Calculated properties

crystal  symmetry  expt.  functional  volume [Å³/atom]
SnGeBi4Te8  Cm  -  SevenNet-l3i5+D3(BJ) (machine-learned potential)  32.3
KCrSb2S7  C2, #5  -  DFT-PBEsol  27.5
Ni-Fe compound NiFe  P4/mmm, #123  -  SevenNet-l3i5 (machine-learned potential)  10.2
MnBi2Te4 (manganese bismuth telluride)  R-3m, #166  volume 31.69 Å³/atom (diffraction)  PBE+D3(BJ)  30.5
Co-Cu compound Co2Cu  P2/m, #10  -  MEAM (force field)  11.5
ScCu2N2Cl  P-6m2, #187  -  DFT (r2SCAN)  12.9
MoReS4 (molybdenum rhenium sulfide)  Cm, #8  -  PBE+D3(BJ)  17.0
Hf2TiSnS8 (hafnium titanium tin sulfide)  Cm, #8  -  PBE+D3(BJ)  21.1
GdPd2P2 (gadolinium palladium phosphide)  I4/mmm, #139  -  SevenNet-0 (machine-learned potential)  17.0
ordered PbS0.2Se0.4Te0.4  R3m, #160  -  DFT-PBEsol  29.7
Co-Pd compound Co2Pd  I4/mmm, #139  -  MACE-MPA-0 (machine-learned potential)  12.6
LiScTe2 (lithium scandium telluride)  R3m, #160  -  SevenNet-0 (machine-learned potential)  34.1
Hf2ZrSe6 (hafnium zirconium selenide)  C2/m, #12  -  PBE+D3(BJ)  24.3
BaSrBi5Sb (barium strontium bismuth antimonide)  P4/mmm, #123  -  MACE-MPA-0 (machine-learned potential)  33.2
ordered GaAs0.6Sb0.4  Cm, #8  -  MACE-MPA-0 (machine-learned potential)  26.1
ZrTa2Au  Ama2  -  EAM (force field)  20.1
orthorhombic Ag3Sn  -  volume 18.49 Å³/atom (diffraction)  PET-OMAD-S (machine-learned potential)  18.1
Si2GeN4  Imma, #74  -  DFT-PBEsol  8.8
cobalt sulfoantimonide  Pbca, #61  volume 16.90 Å³/atom (diffraction)  DFT-PBEsol  16.2
Ti-Nb-Ga compound TiNbGa2  Pmmm, #47  -  MACE-MPA-0 (machine-learned potential)  16.1
AlGa2B3N3As3  P-62m, #189  -  optB88-vdW  16.5
Ru-Rh compound RuRh  C2/m, #12  -  DFT (r2SCAN)  13.7
Cs2TiBrICl4  I4mm  -  optB88-vdW  32.4
ordered SnS1.25Te0.5Se0.25  Cm, #8  -  DFT-PBEsol  25.9